Calculated properties

We ran HSE06@PBE on CdI2-type anhydrous magnesium chloride and found that its calculated minimum direct energy gap is 6.921 eV. As measured, MgCl2 (R-3m) has a band gap of 9.2 eV. We ran PW91 on GaAl2N3 (space group P6_3mc) and found that its calculated minimum direct energy gap is 3.087 eV. In experiments on GaAl2N3 (alloy, P63mc), the band gap is 4.87 eV (film, optical transmittance and reflectance). We ran HSE06@PBE on zinc silicon nitride (ZnSiN2) (space group R3m) (-2% (0001) biaxial strain) and found that its calculated minimum direct energy gap is 2.193 eV. When RbCdCl3 (space group P63mc) is calculated with HSE06@PBE, the calculated minimum direct energy gap is 4.818 eV. We ran r2SCAN on SnGeO4 (space group Cmmm) (+3% (001) biaxial strain) and found that its calculated minimum direct energy gap is 1.436 eV. When NaGaTe2 (space group I4/mcm) is calculated with HSE06@PBE, the calculated minimum direct energy gap is 0.842 eV. We ran PBE on SnGeSi2O8 (space group Immm) ([100] axis strained uniaxially by +2%) and found that its calculated minimum direct energy gap is 2.212 eV. When MgZnO2 (space group P3m1) (+1.5% (0001) biaxial strain) is calculated with GW (G₀W₀@PBE), the calculated minimum direct energy gap is 3.680 eV. When MgZnO2 (alloy, P63mc) is measured, the band gap is 4.5 eV (film). We ran HSE03 on BaCaHf2O6 (space group Fm-3m) (keeping the BaCaTi2O6 lattice) and found that its calculated minimum direct energy gap is 5.209 eV. We ran HSE06@PBE on an ultrathin sheet of Bi3SbTe6 (biaxially strained in plane by +1.6%) and found that its calculated minimum direct energy gap is 1.482 eV. When PbZn4SeTe4 (space group R3m) is calculated with HSE06, the calculated minimum direct energy gap is 1.459 eV. When SnSi3 (space group P-4m2) ([110] axis strained uniaxially by +0.75%) is calculated with GW (G₀W₀@PBE), the calculated minimum direct energy gap is 0.847 eV. We ran SCAN on KYZr2O6 (space group P4/mmm) and found that its calculated minimum direct energy gap is 3.554 eV. When W2Mo2S3Se5 (space group P3m1) (-2% (0001) biaxial strain) is calculated with HSE06@PBE, the calculated minimum direct energy gap is 2.044 eV. We ran HSE06@PBE on cubic lanthanum aluminium oxide (space group Pm-3m) and found that its calculated minimum direct energy gap is 5.343 eV. Measurements on LaAlO3 (R-3c) find a band gap of 5.6 eV (single crystal, optical measurement). We ran HSE06 on α-cristobalite silicon(IV) oxide (space group P4_12_12) (biaxially strained by +3% in the (110) plane, cell otherwise fixed) and found that its calculated minimum direct energy gap is 7.498 eV. Measurements on unstrained SiO2 (P42/mnm) find an optical gap of 8.75 eV (single crystal, 290 K, optical absorption threshold). We ran LDA on hafnium titanate (HfTiO4) (space group P2_1) and found that its calculated minimum direct energy gap is 2.552 eV. When BaSrHf2O6 (space group P4/mmm) is calculated with PBEsol, the calculated minimum direct energy gap is 3.767 eV. We ran PBE on Sn2Ge3Te5 (space group C2/m) (strained +2.4% in shear between [100] and [010]) (remark: doubtful: the gap is so narrow that the bands may be crossed or inverted) and found that its calculated minimum direct energy gap is 0.175 eV. When Sr2ZrTiO6 (space group P4/mmm) is calculated with HSEsol, the calculated minimum direct energy gap is 3.664 eV. When SnZnO2 (space group P4mm) is calculated with HSE06@PBE, the calculated minimum direct energy gap is 2.471 eV. We ran HSEsol on ScInN2 (space group P4/mmm) ([001] axis strained uniaxially by -0.5%) and found that its calculated minimum direct energy gap is 2.188 eV. When La4Y2O9 (space group C2/m) (pressurized to 5 GPa) is calculated with r2SCAN, the calculated minimum direct energy gap is 4.390 eV. When SiGe5N8 (space group Pm) ([001] axis strained uniaxially by +1.5%) is calculated with PBE+D2, the calculated minimum direct energy gap is 2.489 eV. We ran HSE06@PBE on InGa3O6 (space group Cm) and found that its calculated minimum direct energy gap is 3.649 eV. In the lab, In0.5Ga1.5O3 (alloy, monoclinic beta-Ga2O3 type (dominant), C2/m) shows a band gap of 4.55 eV (film). When SnSiO4 (space group Cmmm) (+1.5% (010) biaxial strain) is calculated with PBE0@PBE, the calculated minimum direct energy gap is 4.354 eV. We ran GW (G₀W₀@PBE) on cubic strontium zirconium trioxide (space group Pm-3m) and found that its calculated minimum direct energy gap is 5.271 eV. We ran HSE06 on Hf3SiGe2O12 (space group P2) and found that its calculated minimum direct energy gap is 6.060 eV. We ran PBE on Ba2TiSnO6 (space group P4/mmm) (pressurized to 4 GPa) and found that its calculated minimum direct energy gap is 2.985 eV. When hafnium(IV) sulfide (HfS2) (space group P-3m1) (keeping the HfSe2 lattice) is calculated with HSEsol, the calculated minimum direct energy gap is 2.785 eV. We ran HSE06@PBE on Pb8S7Se (space group Fmm2) and found that its calculated minimum direct energy gap is 1.513 eV. When Ba2ZrSnO6 (space group P4/mmm) (-1.5% (100) biaxial strain) is calculated with HSE06@PBE, the calculated minimum direct energy gap is 4.567 eV. In the lab, unstrained BaZr0.5Sn0.5O3 (alloy, Pm-3m) shows a band gap of 4.2 eV (UV-vis diffuse reflectance at room temperature).